Within DFT-r2SCAN, Rh₅Ca₂B₄ (Fmmm, no. 69) is found to have a volume of 13.6 Å³/atom. In experiments on it, the volume is 13.54 Å³/atom (diffraction).
PdCrO4 (Cmmm) was studied in DFT-r2SCAN, where its volume equals 10.0 Å³/atom.
Within r2SCAN+rVV10, a (103)-oriented δ-diyttrium trisulfide surface is found to have a surface energy of 0.71 J/m2.
Within DFT-r2SCAN, ZnGa2SiAs4 (I-42m) is found to have a density of 5.00 g/cm³, an energy above competing phases of 1 meV/atom and a cohesive energy of 3.28 eV/atom.